Calculated properties

formula  space group  system  method  remark  atomic volume [A^3/atom]  observed
palladium silver oxide PdAgO2  Pmmm  -  MACE-MPA-0 (machine-learned potential)  -  14.0  -
lithium rhodium fluoride LiRhF4  Cmmm  uniaxial strain ∥ [010]: -1.2%  r2SCAN meta-GGA  -  11.0  -
Ta4Pt intermetallic  R-3m  -  r2SCAN meta-GGA  -  17.3  -
Zn2La2PSbO2  P4mm  uniaxial strain ∥ [100]: +3%  r2SCAN+SOC  -  20.0  -
Na2PbGeSe4  Cm  +1.5% biaxial strain in the (010) plane  HSE06 hybrid DFT  -  25.9  -
rubidium sodium cadmium telluride RbNaCdTe2  I-4m2  -  HSE06 hybrid DFT  -  35.5  -
nickel tin nitride Ni3SnN  Pm-3m  biaxially strained by -3% in the (111) plane  DFT (PBEsol)  -  11.2  -
Ca2Rh3Ni intermetallic  R-3m  uniaxial strain ∥ [1-100]: +2%  PET-OMat-S (machine-learned potential)  -  17.5  -
Al3Co3VNb2Li3  Imm2  -  DFT-LDA  -  12.1  -
lanthanum rhodium zinc germanide La2Rh4ZnGe3  P-4m2  -  r2SCAN meta-GGA  -  18.5  -
Pt2PdCu3 intermetallic  P4/mmm  -  MACE-MPA-0 (machine-learned potential)  -  13.8  -
zirconium titanium vanadium silicide ZrTiV2Si2  P4mm  -  r2SCAN-L  -  15.4  -
strontium silver sulfide SrAg2S2  P-3m1  -  DFT (PBEsol)  -  21.3  -
In2TeS4  C2/m  biaxially strained by -0.75% in the (001) plane  PBEsol+D3(BJ)  doubtful: it relaxed to a cell whose proportions differ from the given one's by over 8%  23.1  -
Bi3GaIn2Cd3S3  Cm  -  r2SCAN meta-GGA  -  30.8  -
barium sulphite  P2_1/m  -  DFT (PBEsol)  -  15.9  -
In3Hg2CdSb3O3  Cm  -  r2SCAN meta-GGA  -  30.4  -
Ge3Si7  R3m  -  HSE06 hybrid DFT  -  20.9  -
magnesium cadmium oxide Mg2CdO3  P-3m1  -  r2SCAN meta-GGA  -  10.5  -
silver cadmium selenide Ag2CdSe4  I4_1/a  at 2 gigapascals  DFT-LDA  doubtful: the cell's symmetry or starting geometry may have kept it from a lower structure  21.0  -
Hf3Se4Te2  C2/m  -  rVV10  -  28.0  -
In5PAs4  I-4m2  biaxially strained by +1.2% in the (001) plane  SevenNet-l3i5+D3(BJ) (machine-learned potential)  -  28.3  -
IrRhCdGa intermetallic  F-43m  -  optB86b-vdW  -  15.2  -
Be4Si3CN8  C2  -  r2SCAN meta-GGA  -  8.1  -
δ′-Ti2N  I41/amd  -2% biaxial strain in the (100) plane  r2SCAN meta-GGA  -  12.2  unstrained Ti2N (I41/amd): volume = 12.58 Å³/atom (diffraction)
TiWCoCu intermetallic  Pmmm  -  DFT (PBEsol)  -  13.0  -
AlGaAsSb  P3m1  at 8 gigapascals  r2SCAN meta-GGA  -  23.3  -
AgCu2Al2  P3m1  -  EAM (force field)  -  16.3  -
SrV2PdS8  P-3  -  DFT (PBEsol)  -  20.6  -
AgInTe2  C2/m  -  DFT-LDA  -  25.7  AgInTe2 (I-42d): volume = 33.02 Å³/atom (diffraction)
Hf2MoN3  Immm  -  r2SCAN meta-GGA  -  11.2  -
ZrTe2  R-3m  +1% biaxial strain in the (0001) plane  r2SCAN+rVV10  -  32.7  -